BaAu2SiTe4 (I222) by r²SCAN+rVV10 -> quadrupole coupling size (Au) 474 MHz, highest NQR line (Au) 238 MHz
Cu2SnO3 (Imm2), holes by HSE06 + SOC -> Seebeck coefficient at 300 K (doping 1e+18 per cm³) -13 μV/K, Seebeck coefficient at 300 K (doping 1e+19 per cm³) -11 μV/K, Seebeck coefficient at 300 K (doping 1e+20 per cm³) 10 μV/K, Seebeck coefficient at 300 K (doping 1e+21 per cm³) 63 μV/K
LaIr2Zn2 (P4/mmm) by r2SCAN meta-GGA -> quadrupole coupling size (Ir) 570 MHz, highest NQR line (Ir) 285 MHz
AuInZrTe3 (Cmcm), 197Au Mössbauer spectrum by r²SCAN+rVV10 -> quadrupole splitting (Au) 0.36 mm/s, field gradient Vzz (Au) 3.31 ×10²¹ V/m², field gradient's asymmetry (Au) 0.44
ZnPdTeO6 (P-31c) by r²SCAN + SOC -> undoped conductivity over relaxation time (c, 900 K) 0.00019 ×10¹⁸ per Ω m s
Zn3In2S6 (P3m1) by HSE06 + SOC -> undoped conductivity over relaxation time (c, 600 K) 0.0023 ×10¹⁸ per Ω m s, undoped conductivity over relaxation time (c, 900 K) 0.037 ×10¹⁸ per Ω m s
Y2CoC4 (Ibam) by r²SCAN + SOC -> orbital moments (spins along b, Co) 0.008 μB
LiI (Fm-3m) by BLYP (remark: negative for an imaginary frequency, though too near zero to be told from a real one; without LO-TO splitting) -> highest zone-center phonon frequency -29 cm-1; vs measured: LiI (Fm-3m): highest zone-centre phonon = 144 cm⁻¹ (film, far-infrared transmission)
ZrAuGaAl (Pmmm), 197Au Mössbauer spectrum by r2SCAN meta-GGA -> quadrupole splitting (Au) 2.19 mm/s, field gradient Vzz (Au) 20.1 ×10²¹ V/m², field gradient's asymmetry (Au) 0.42
Mg4In3 (I4/mmm) by r2SCAN meta-GGA -> electrons outside the atoms per formula unit 0.10
RbBe2F5 (C2), temperature: 300 K by r2SCAN meta-GGA -> frequency below which heat is carried (50%) 75 cm-1
MnPt4 (I4/m) by r²SCAN + SOC -> orbital moments (spins along [0.77 1 0], Mn) 0.034 μB, orbital moments (spins along [0.77 1 0], Pt) 0.009 μB, orbital moments (spins along c, Mn) 0.037 μB